First-principles data

Q: What does rigid-ion Morse (force field) give for the GeO4Ti (100) surface (space group Cmmm) (9.7 Å slab)?
A: The surface energy per unit area is 1.91 J/m2.

Task: estimate the DFT (PBE) result for the (11-20) surface of TiHfCN (space group R-3m) (7.8 Å film).
Answer: calculated energy gap 0.00 eV

Task: estimate the r2SCAN meta-GGA result for MoTaW14 (space group I-42m).
Answer: heat of formation 0.08 eV per atom

Q: What does MACE-MPA-0 (machine-learned potential) give for ordered Mg0.4Zn0.6O (space group R3m)?
A: The elastic stiffness c44 is 38.21 GPa and the Poisson's ratio (Hill) is 0.339.

Q: What does SevenNet-l3i5 (machine-learned potential) give for a sheet of epsilon-InSe (space group P-6m2) (1 layer) (remark: doubtful: it includes the strain energy of another functional's geometry)?
A: The heat of formation is -0.53 eV per atom.

Q: What does r2SCAN+D4 give for Se3S (space group Im-3m)?
A: The volume per atom is 20.7 Å3/atom.

Task: estimate the HSEsol result for PtSbY (space group F-43m).
Answer: calculated energy gap 0.61 eV
When PtSbY (F-43m) is measured, the band gap is 0.16 eV (high-temperature resistivity).

Q: What does MACE-MPA-0+D3(BJ) (machine-learned potential) give for a neutral Se monovacancy (VSe) in zinc-blende CdSe (space group F-43m) (32-atom supercell, Cd-rich conditions)?
A: The energy of formation is 1.47 eV.

Q: What does Tersoff (force field) give for ordered Si0.25Ge0.75 (space group P-4m2)?
A: The volume per atom is 21.9 Å3/atom.

Task: estimate the DFT-LDA result for ordered Al1.5In0.5O3 (space group R3).
Answer: longitudinal sound velocity vl (polycrystalline) 8.669 km s⁻¹, shear sound speed (polycrystalline) 4.864 km s⁻¹ and θD^el 767.5 K

Task: estimate the vdW-DF-cx result for a two-dimensional (2D) nanosheet of alpha-OSn (space group P4/nmm) (3-layer).
Answer: calculated energy gap 0.53 eV
Experiment gives OSn (P4/nmm) an optical gap of 4.2 eV (nanostructure, 1 layer, electron energy-loss onset).

Q: What does optB88-vdW give for a neutral S antisite on the Mo site (SMo) in MoS4Zr (space group P-6m2) (supercell size: 24 atoms, reference: pure elements)?
A: The energy of formation is 4.61 eV.

Task: estimate the PET-OMAD-S (machine-learned potential) result for Pt3Se4Te2 (space group C2/m) (remark: doubtful: it relaxed to a cell whose proportions differ from the given one's by over 8%).
Answer: GH 28.64 GPa, polycrystalline Young's modulus (Hill) 74.44 GPa, Poisson's ratio (Hill) 0.299, longitudinal sound velocity vl (polycrystalline) 3.176 km s⁻¹, shear sound speed (polycrystalline) 1.699 km s⁻¹ and θD^el 203.2 K

Q: What does DFT (PBE) give for Ba4S3O (space group Pm-3m)?
A: The hole eff. mass (directional harmonic avg.) is 1.255 m_e.

Q: What does MACE-MPA-0 (machine-learned potential) give for CaBe2Ge2-type As2LaNi2?
A: The heat of formation is -0.87 eV per atom.

Q: What does PET-OMat-S (machine-learned potential) give for CaCdI2Mg2N2 (space group Cmm2)?
A: The volume per atom is 25.4 Å3/atom.